Task: estimate the PBE+D3(BJ) result for orthorhombic AgAuPb8 [No. 21].
Answer: volume 29.0 Å³ per atom

Q: What does PBE give for hexagonal Mo3Sn (0001) [No. 194] (7.0 Å film)?
A: The work function is 4.48 eV.

Q: What does rev-vdW-DF2 give for a sheet of rhombohedral GeSb2Se2Te2 [No. 160] (1 layer)?
A: The cleavage energy is 0.42 J/m².

Task: estimate the LDA result for tetragonal Sc2S2Se [No. 119].
Answer: lattice constant a 3.775 Å, lattice constant c 16.00 Å, density 3.393 g/cm³, mean distance to the nearest neighbour 2.476 Å and shortest distance between two atoms 2.394 Å

Q: What does PBEsol give for Si substituting for Sb in Al3As2Sb [Cm] (1 in 5)?
A: The lattice constant a is 7.115 Å, the lattice constant b is 12.37 Å, the lattice constant c is 4.047 Å, the mean distance from the doped site to its 4 nearest neighbours is 2.450 Å and the change in volume per atom is -1.747 %.

Task: estimate the LDA result for MgGeN2 [P3m1].
Answer: theoretical band gap 0.23 eV
In experiments on MgGeN2 (Pna21), the band gap is 4.28 eV (film, optical transmittance).

Q: What does B3LYP give for C substituting for N (site 1 of 4) in Sc5InN6 [Cmmm] (1 in 12) (remark: doubtful)?
A: The net spin moment of the cell is 0.000 μB and the largest spin moment on one atom is 0.000 μB.

Task: estimate the PBE result for an Y atom occupying a Zr lattice site (Y_{Zr}) (site 1 of 2) in tetragonal Zr2GeSiO8 [No. 82] (1 in 4).
Answer: lattice constant a 4.881 Å, lattice constant c 10.79 Å, mean distance from the doped site to its 8 nearest neighbours 2.337 Å and change in volume per atom 2.747 %

Task: estimate the PBEsol result for rhombohedral Ti2CN [No. 166].
Answer: lattice constant a 3.007 Å and lattice constant c 29.46 Å

Task: estimate the PBE+D3(BJ) result for the (11-20) surface of CdHgSTe [P3m1] (8.7 Å film).
Answer: electron affinity 4.27 eV

Task: estimate the MACE-MPA-0 (machine-learned potential) result for the (110) surface of Fe2CoNi [P4/mmm] (6.1 Å film).
Answer: surface energy 2.10 J/m²

Q: What does PBE give for hexagonal HfN [No. 194]?
A: The lattice constant a is 3.156 Å, the lattice constant c is 5.446 Å, the density is 13.61 g/cm³, the mean distance to the nearest neighbour is 2.274 Å and the shortest distance between two atoms is 2.274 Å.
When HfN (cubic, Fm-3m) is measured, the density is 13.84 g/cm³ (theoretical).